At the r2SCAN meta-GGA level, ZrTiPt2Sn2 (space group #160) shows an a of 4.447 Å and a lattice parameter c of 21.80 Å. At the GGA-PBEsol level, CoRu(001) (space group #63) (5.9 Å film) shows a mean nearest-neighbour (NN) spacing of 2.397 Å, a slab thickness between the outermost nuclei of 4.046 Å and a shortest interatomic distance of 2.316 Å. At the PBE+D3 level, the O_i× defect in Al2B4PN5 (space group #21) (24-atom cell, from the pure elements) (remark: doubtful: it includes the strain energy of another functional's geometry) shows a formation energy of 0.76 eV. According to RPBE, FeB-type HfSi (space group Pnma) has an average DOS within approximately ±0.2 eV of the Fermi level of 0.228 states/eV per atom. According to GGA-PBEsol, Sr2FeO3Cl(100) (space group #129) (7.7 Å film) (remark: not the ground state) has a mean nearest-neighbour (NN) spacing of 2.206 Å, a slab thickness between the outermost nuclei of 6.403 Å and a shortest interatomic distance of 1.831 Å. According to r2SCAN meta-GGA, GaAlBAs3(11-20) (space group #156) (3.8 Å film) has a surface energy of 0.48 J m⁻². At the GGA-PBE level, the Cl_O defect (6-fold site) in Sr2HfRuO6 (space group #87) (16.7% Cl) (remark: doubtful) shows an average DOS within approximately ±0.4 eV of the Fermi level of 0.258 states/eV per atom and a spin polarization ratio near the Fermi energy of -58.76 %. According to GGA-PBE, the Mn_Cd defect (next to 4 S) in HgCd2S2Se (space group #156) (1 in 8) has an a of 4.251 Å, a lattice parameter c of 10.42 Å, an average bond length at the dopant site (4 nearest neighbors) of 2.447 Å and a relative variation of the volume per atom of -1.633 %. At the WC level, the C_N defect in Hf3N2O3 (space group #63) (12.5% C) (remark: doubtful) shows a total spin magnetic moment of the cell of 1 μ_B and a max. atomic spin moment m_s of 0.552 μ_B. At the GGA-PBE level, B2 CoGa shows an a of 2.891 Å, a density of 8.844 g/cc, a mean nearest-neighbour (NN) spacing of 2.503 Å and a shortest interatomic distance of 2.503 Å. When it is measured, a = 2.878 Å (diffraction). At the GGA-PBEsol level, In3P2As(11-20) (space group #156) (6.2 Å film) shows an electron affinity χ of 4.61 eV. According to GGA-PBEsol, TaMo2SbN2(110) (space group #99) (4.4 Å film) has an average DOS within approximately ±0.2 eV of the Fermi level of 0.732 states/eV per atom. According to GGA-PBEsol, Rb2OsBr6(111) (space group #225) (11.9 Å film) has an average DOS within approximately ±0.2 eV of the Fermi level of 0.593 states/eV per atom, a spin polarization ratio near the Fermi energy of -99.46 % and a max. atomic spin moment m_s of 1.165 μ_B. At the r2SCAN meta-GGA level, hexagonal vanadium disilicide shows an average DOS within approximately ±0.4 eV of the Fermi level of 0.438 states/eV per atom. According to WC, BaCdPbO4 (space group #107) (remark: doubtful: the gap is so narrow that the bands may be crossed or inverted) has a computed bandgap of 0.07 eV. At the vdW-DF-cx level, cubic aluminum phosphide shows an atomic volume of 20.9 A^3/atom. At the GGA-PBE level, the (10-10) surface of hcp Hf (space group P63/mmc) (11.1 Å film) shows an average DOS within approximately ±0.2 eV of the Fermi level of 1.290 states/eV per atom. According to r2SCAN+D3(BJ), a sheet of CdI2-type magnesium iodide (3 layers) has a conduction-band effective mass of 0.40 m_e. At the WC level, the V_Cu× defect (site 1 of 4) in PdCu7 (space group #47) (32-atom cell, Pd-rich) (remark: doubtful: it includes the strain energy of another functional's geometry) shows a formation energy of 1.45 eV. According to r2SCAN meta-GGA, ScInAlN3 (space group #164) has an a of 3.120 Å and a lattice parameter c of 15.35 Å. At the GFN1-xTB (tight binding) level, Ga4AlAs4Sb (space group Cm) shows an atomic volume of 24.4 A^3/atom. According to GGA-PBE, zinc-blende cadmium telluride(110) (space group #216) (7.0 Å film) has an electron affinity χ of 3.81 eV. In the lab, CdTe (F-43m) shows an electron affinity of 4.28 eV. According to GGA-PBE, Au2Cu(0001) (space group #164) (13.3 Å film) has an average DOS within approximately ±0.2 eV of the Fermi level of 0.289 states/eV per atom. At the GGA-PBEsol level, Mg4S2SeTe (space group #65) shows an a of 7.720 Å, a unit-cell parameter b of 10.88 Å and a lattice parameter c of 3.860 Å.